aluminum gallium phosphide AlGa2P3 (I-4m2), biaxially strained by +1% in the (001) plane by PBEsol -> lattice constant a 3.893 Å, lattice constant c 16.18 Å, density 3.514 g/cm³, mean distance to the nearest neighbour 2.367 Å, shortest distance from Al to its first shell of neighbours 2.370 Å, longest distance from Al to its first shell of neighbours 2.370 Å
tin silicide SnSi13 (R3) by PET-OMAD-S (machine-learned potential) -> elastic constant C44 41.09 GPa, Poisson's ratio (Hill average) 0.267, Vickers hardness (empirical estimate) 6.887 GPa, longitudinal speed of sound in a polycrystal 7.221 km/s, transverse speed of sound in a polycrystal 4.070 km/s, elastic Debye temperature 489.8 K
WMoSe6 (P4/mmm) by r2SCAN -> formation energy 0.17 eV/atom
nickel (Ni), fcc (A1) input geometry by MACE-MPA-0 (machine-learned potential) -> volume 10.9 Å³/atom; vs measured: volume = 10.94 Å³/atom (diffraction)
ordered AlTa0.5Nb0.5S4 (C2), biaxially strained by +1.5% in the (001) plane by MACE-MPA-0 (machine-learned potential) -> energy relative to the unstrained cell 1.214 meV/atom, mean in-plane stress, positive in tension 0.457 GPa
gallium antimonide (GaSb) (R-3m) by LAK -> calculated band gap 0.00 eV; vs measured: GaSb (zinc blende, F-43m): band gap = 0.81 eV (0 K, temperature-dependent photoluminescence)
LaNbO4 (P-4m2) by PBE (remark: doubtful) -> hole mass (harmonic mean over directions) 6.157 m_e
Li4GaBSb2 (R-3m), at 3 GPa by PBE -> density of states within about 0.4 eV of the Fermi level 0.228 states/eV per atom
AgHgSbS3 (Cc), on the lattice of AgHgAsS3 by PBEsol -> mean electron effective mass 0.65 m_e
ordered AlP0.75As0.25 (Pm) by PBEsol -> volume 21.0 Å³/atom
TaWCN (P3m1) by r2SCAN -> volume 10.7 Å³/atom
zirconium niobium nitride ZrNbN2 (P-6m2), +1.2% uniaxial strain parallel to [11-20] by PET-OMat-S (machine-learned potential) -> energy relative to the unstrained cell 1.928 meV/atom, uniaxial stress, positive in tension 4.700 GPa
molybdenum dibromide dioxide (MoO2Br2), 2D slab by PBE -> lattice constant a 3.978 Å, lattice constant b 7.766 Å, mean distance to the nearest neighbour 2.032 Å, height between the outermost atoms 4.839 Å, shortest distance from Mo to its first shell of neighbours 1.733 Å
ordered ZrSi0.5Ge0.5O4 (Pmmm), biaxially strained by -1.5% in the (010) plane by PBEsol -> volume 10.6 Å³/atom
hafnium titanium tantalum nitride HfTiTaN3 (P-3m1) by LDA -> volume 10.2 Å³/atom
ordered In0.5Ga0.5As0.5P0.5 (Cm) by PET-OMat-S (machine-learned potential) -> energy relative to the Pmc21 order 11.49 meV/atom
silicon dioxide (SiO2) (P6322), biaxially strained by -1.2% in the (0001) plane by HSE06@PBE -> calculated smallest direct gap 7.345 eV; vs measured: unstrained SiO2 (P42/mnm): optical gap = 8.75 eV (single crystal, 290 K, optical absorption threshold)
ordered Ge0.5Si0.5O2 (Cmmm), at 6 GPa by GLLB-SC -> hole mass (harmonic mean over directions) 1.287 m_e
h-TiAl2, [010]–[100] shear strain: +3.6% by MACE-MPA-0 (machine-learned potential) -> energy relative to the unstrained cell 6.057 meV/atom, shear stress 3.420 GPa
cesium thallium iron fluoride Cs2TlFeF6 (Fm-3m), [110]–[001] shear strain: +2.25% by SevenNet-0 (machine-learned potential) -> energy relative to the unstrained cell 0.284 meV/atom, shear stress 0.195 GPa
ordered Sn0.5Si0.5O2 (P2), at 1.5 GPa by MACE-MPA-0 (machine-learned potential) -> volume 14.2 Å³/atom
InGaNSb (R3m), biaxially strained by +2.4% in the (0001) plane by PBEsol -> lattice constant a 3.971 Å, lattice constant c 19.46 Å, density 6.004 g/cm³, mean distance to the nearest neighbour 2.197 Å, shortest distance from Sb to its first shell of neighbours 2.581 Å, longest distance from Sb to its first shell of neighbours 2.850 Å
ordered W0.5Mo0.5S1.5Te0.5 (P-6m2) by PBE+D3(BJ) -> volume 18.9 Å³/atom
rock-salt europium(II) oxide, +1% uniaxial strain parallel to [111] by HSE06 -> net magnetic moment 3.50 μB/atom; vs measured: unstrained EuO (Fm-3m): saturation moment per atom = 3.45 μB